First-principles data

Formula  Symmetry  Case  Functional  Remark  V/N [A^3/atom]  experiment
In2 N4 Sc1 Y1  P3m1, #156  -3% (11-20) biaxial strain  MACE-MPA-0+D3(BJ) (machine-learned potential)  -  15.3  -
Cd1 H2 O4 Si1  Pm, #6  -  DFT (LDA)  -  8.0  -
hexagonal ZnS  -  -1.5% (0001) biaxial strain  SCAN  -  18.9  unstrained ZnS (P63mc): volume = 19.81 Å³/atom (diffraction)
Co3NiFe4  Im-3m  -  PET-OMat-S (machine-learned potential)  -  11.5  -
Co3 Ge1 Ru1 Si3  R3, #146  +0.75% (0001) biaxial strain  PET-OMat-S (machine-learned potential)  -  12.0  -
Cd1 Ge2 O6 Zn1  R3, #146  -  DFT-PBEsol  -  10.6  -
Ge3SiO8  C2/m  -0.8% uniaxial strain along [100]  DFT-PBEsol  -  9.0  -
O2 Si1  Ima2, #46  +1% (001) biaxial strain  Tersoff (force field)  -  19.0  unstrained O2 Si1 (P3221): volume = 12.57 Å³/atom (diffraction)
Ag1 Li1 S2  Pnnm, #58  -  PET-OMAD-S (machine-learned potential)  -  17.5  -
MgZnSe2  R3m  at 3 GPa  DFT-r2SCAN  -  23.3  -
Ca1 O4 Zn3  Amm2, #38  -  MACE-MPA-0+D3(BJ) (machine-learned potential)  -  13.4  -
PtPd2NiSi4  Pm  +3% uniaxial strain along [010]  PET-OMAD-S (machine-learned potential)  -  14.1  -
Li1 Na1 Nb2 O6  R3, #146  +3.6% (0001) biaxial strain  PET-MAD-S 1.6 (machine-learned potential)  -  12.0  -
Te1 Zn1  -  -  rev-vdW-DF2  -  28.9  volume = 28.08 Å³/atom (diffraction)
Al1 In1 O3  C2/m, #12  -  SevenNet-l3i5+D3(BJ) (machine-learned potential)  -  12.0  -
Co3 Li2 Nb1 O8  R-3m, #166  -  DFT-PBE  -  9.9  -
SrCd  R-3m  -  optB88-vdW  doubtful: it relaxed to a cell whose proportions differ from the given one's by over 8%  39.0  SrCd (Pm-3m): volume = 32.07 Å³/atom (diffraction)
Nb1 Si2  P6/mmm, #191  -  MACE-MPA-0 (machine-learned potential)  -  14.9  Nb1 Si2 (P6222): volume = 14.60 Å³/atom (diffraction)
In3O4Cl  P4/mmm  -  MACE-MPA-0 (machine-learned potential)  -  15.5  -
Ba2 O6 Sn1 Ti1  P4/mmm, #123  -  PET-MAD-S 1.6+D3(BJ) (machine-learned potential)  -  13.3  -
F1 I2 Ni1 V1  C2/m, #12  -  MACE-MPA-0 (machine-learned potential)  doubtful: it relaxed to a cell whose proportions differ from the given one's by over 8%  26.4  -
Se4 Sn1 W1  P2/m, #10  -  vdW-DF  -  27.6  -
BaPbTi2O6  Pmm2  -  DFT-PBEsol  -  12.6  -
Ge1 Se1 Sn1 Te1  P1, #1  -  PET-OMAD-S (machine-learned potential)  -  27.2  -
Cd5 Mg1 Se3 Te3  P3m1, #156  -  PET-OMAD-S (machine-learned potential)  -  30.9  -
Al1 In1 N5 Sc3  I4mm, #107  -  PET-OMAD-S (machine-learned potential)  -  11.0  -
Al5 As1 Sb4  R3m, #160  +2% (0001) biaxial strain  DFT-PBEsol  -  28.8  -
Nb1 O6 Sr2 Ti1  P4/mmm, #123  -  WC  -  12.5  -
Eu2RuIrGe2  Pmc21  -  PBE+U  -  20.4  -
Co1 Ir1 Ni1 Si6  I4mm, #107  -  SCAN  -  13.4  -
Ag1 Br2 K1  P-3m1, #164  +1.5% (0001) biaxial strain  DFT (LDA)  -  27.3  -
Ba1 Ce1 Na1 O6 P1  F-43m, #216  -  MACE-MPA-0 (machine-learned potential)  -  13.0  -